1. Mo2Se3Te (space group P3m1), (0001)-plane biaxial strain: +0.5%: PBE+D3(BJ) calculated energy gap 0.6 eV [measured: Mo2Se3Te (alloy, P63/mmc): optical gap 1.42 eV (1 layer, photoluminescence peak)]
2. SrZrPd2Bi2 (space group R3m), -0.5% uniaxial strain along [1-100]: PET-OMAD-S (machine-learned potential) volume per atom 25 Å^3/atom
3. cubic strontium nickel tungstate (space group Fm-3m): WC+U magnetic moment 0.2 Bohr magnetons per atom
4. TaTi2C3 (space group Immm): WC calculated energy gap 0.0 eV
5. Au4InBi (space group R3): PBEsol volume per atom 20 Å^3/atom
6. SnZrS2Se2, atomically thin sheet: PBEsol (remark: doubtful) workfunction 5.9 eV
7. LaYAl2O6 (space group P4/mmm): MACE-MPA-0 (machine-learned potential) shear modulus (VRH average) 123.3 GPa, Hill-averaged Young's modulus 305.2 GPa, c11 333.6 GPa, c12 126.9 GPa, c13 122.1 GPa, c33 338.5 GPa
8. InGa4P4Sb (space group R3m), +0.5% uniaxial strain along [0001]: r2SCAN volume per atom 23 Å^3/atom
9. YHg (space group Pm-3m): PBE volume per atom 26 Å^3/atom [measured: volume 24.96 Å³/atom (diffraction)]
10. ScAu2FeO4 (space group C2/m): PBE magnetic moment 0.0 Bohr magnetons per atom
11. In3PSb2 (space group I4/mmm), [001] axis strained uniaxially by -0.8%: PBE mean transverse normal strain 0.226 %
12. TiMoN2 (space group Pmm2), (100)-plane biaxial strain: +2%: r2SCAN (remark: doubtful) density of states N(E) averaged over approximately E_F ± 0.2 eV 0.063 states/eV per atom
13. Sn2GeSi3P8 (space group Pm): PBEsol calculated energy gap 0.0 eV
14. CrPF (space group P-6m2), same cell size and shape as WPF: PBE+U magnetic moment 1.2 Bohr magnetons per atom
15. Sr2Co2O5 (space group P4/mmm), spin polarization neglected: PBEsol density of states N(E) averaged over approximately E_F ± 0.2 eV 1.723 states/eV per atom
16. willemite-II silicon nitride (space group I-43d), (001)-plane biaxial strain: +2%: GFN1-xTB (tight binding) calculated E_g^dir 4.621 eV [measured: unstrained Si3N4 (c (cubic), Fd-3m): band gap 4.8 eV]
17. aluminum oxychloride (AlOCl), atomically thin sheet: HSEsol calculated energy gap 7.4 eV
18. GaB2N2P (space group P3m1): LDA volume per atom 9 Å^3/atom
19. fluorite cadmium fluoride: GW (G0W0@PBE) calculated E_g^dir 6.368 eV [measured: smallest direct gap 8.4 eV]
20. Mg2Cd2SSeTe2 (space group Pmm2): PET-OMat-S (machine-learned potential) volume per atom 31 Å^3/atom
21. MnO (space group P42/mmc): revPBE (remark: not the ground state) volume per atom 12 Å^3/atom [measured: MnO (Fm-3m): volume 10.97 Å³/atom (diffraction)]
22. Li2TaPO6 (space group R-3): SevenNet-0 (machine-learned potential) (remark: without LO-TO splitting) highest-frequency Γ mode without LO–TO splitting 950 1/cm
23. In6AlN7 (space group C2/m): r2SCAN+rVV10 heat of formation -0.2 eV/atom
24. C3Si2 (space group R3m), -3% biaxial strain in the (11-20) plane: PBEsol energy relative to the unstrained structure 32.56 meV per atom, mean in-plane normal stress in the tension-positive convention -18.47 GPa